* AuBa₄Cl₂CuO₄ (C2/m, #12): DFT-PBEsol formation enthalpy -2.14 eV atom⁻¹
* AuCu₂Se₄V (P4̄2m, #111): TM formation enthalpy -0.32 eV atom⁻¹
* Ge₃Rh₅ (Cmmm, #65): rev-vdW-DF2 (remark: doubtful: it includes the strain energy of another functional's geometry) formation enthalpy -0.41 eV atom⁻¹
* AsIn₅P₂Sb₂ (I4̄m2, #119): DFT (LDA) formation enthalpy -0.13 eV atom⁻¹
* BaLaN (P4/nmm, #129): BLYP formation enthalpy -0.93 eV atom⁻¹
* LaY4Si2O12 (C2/m): SevenNet-0 (machine-learned potential) formation enthalpy -3.21 eV atom⁻¹
* CoNi₄Ru₃ (P4/mmm, #123): DFT-r2SCAN (remark: doubtful: the cell isn't fully relaxed) formation enthalpy 0.16 eV atom⁻¹
* F₈Ti₃Zr (R3m, #160): PET-MAD-S 1.6+D3(BJ) (machine-learned potential) formation enthalpy -3.11 eV atom⁻¹
* AlRh₇ (Fm3̄m, #225): rMS-RPBEl formation enthalpy -0.29 eV atom⁻¹
* MoSi₈VW₂ (P4/mmm, #123): DFT-HSE06 formation enthalpy -0.44 eV atom⁻¹
* LaNiSi₂ (R3m, #160): SevenNet-0 (machine-learned potential) formation enthalpy -0.71 eV atom⁻¹
* Ca₆S₃SeTe₂ (C2, #5): AM05 (remark: doubtful: it includes the strain energy of another functional's geometry) formation enthalpy -1.88 eV atom⁻¹
* NbWTe4 (Cm): DFT-r2SCAN (remark: doubtful: it includes the strain energy of another functional's geometry) formation enthalpy -0.30 eV atom⁻¹
* Hf₂N₂Se (P6₃/mmc, #194): RPA@r²SCAN formation enthalpy -1.77 eV atom⁻¹
* NbSi5C6 (P3m1): DFT-r2SCAN formation enthalpy -0.19 eV atom⁻¹
* AuS₂Sb (Cm, #8): DFT (LDA) (remark: doubtful: it includes the strain energy of another functional's geometry) formation enthalpy -0.02 eV atom⁻¹
* AsCa₄Cd (P4/mmm, #123): DFT-PBEsol formation enthalpy -0.53 eV atom⁻¹
* AgCuGa₂ (Pmm2, #25): WC (remark: doubtful: it includes the strain energy of another functional's geometry) formation enthalpy 0.02 eV atom⁻¹
* NaLi5Br2I4 (Cmmm): AM05 (remark: doubtful: it includes the strain energy of another functional's geometry) formation enthalpy -1.35 eV atom⁻¹
* Ti2Sn (P63/mmc): DFT-HSE06 formation enthalpy -0.38 eV atom⁻¹
* Si₂Sr (Pnma, #62): DFT-r2SCAN formation enthalpy -0.39 eV atom⁻¹; vs measured: Si2Sr (I41/amd): formation enthalpy -120.9 kJ/mol (298 K, Knudsen effusion mass spectrometry and weight loss)
* GeSi₄W₅ (P4/mmm, #123): vdW-DF-cx (remark: doubtful: it includes the strain energy of another functional's geometry) formation enthalpy 0.15 eV atom⁻¹
* Cd₃Ge₂MgRh₄ (Cm, #8): PET-OMat-S (machine-learned potential) formation enthalpy -0.33 eV atom⁻¹
* Ag₃Cu₅ (Cmmm, #65): PET-MAD-S 1.6 (machine-learned potential) formation enthalpy 0.11 eV atom⁻¹
* Sr2Mg2SiGe (P4mm): MACE-MPA-0 (machine-learned potential) formation enthalpy -0.48 eV atom⁻¹
* Ga₂In₅N₇ (R3m, #160): PET-OMAD-S (machine-learned potential) formation enthalpy -0.12 eV atom⁻¹
* Al₄Ir₂Ti (R3̄m, #166): TM (remark: doubtful: it includes the strain energy of another functional's geometry) formation enthalpy -0.74 eV atom⁻¹
* C₃Cr₄NTi₄ (I4mm, #107): r²SCAN+rVV10 formation enthalpy -0.77 eV atom⁻¹
* MoTa₂W (P4/mmm, #123): PBEsol+SOC (remark: doubtful: it includes the strain energy of another functional's geometry) formation enthalpy -0.15 eV atom⁻¹
* Ag₂CdGeS₂Te₂ (C2, #5): DFT-PBEsol formation enthalpy -0.21 eV atom⁻¹
* NTiW (P2/m, #10): DFT-PBEsol formation enthalpy -0.82 eV atom⁻¹
* LaNNi₂P (Cmcm, #63): DFT (LDA) formation enthalpy -1.01 eV atom⁻¹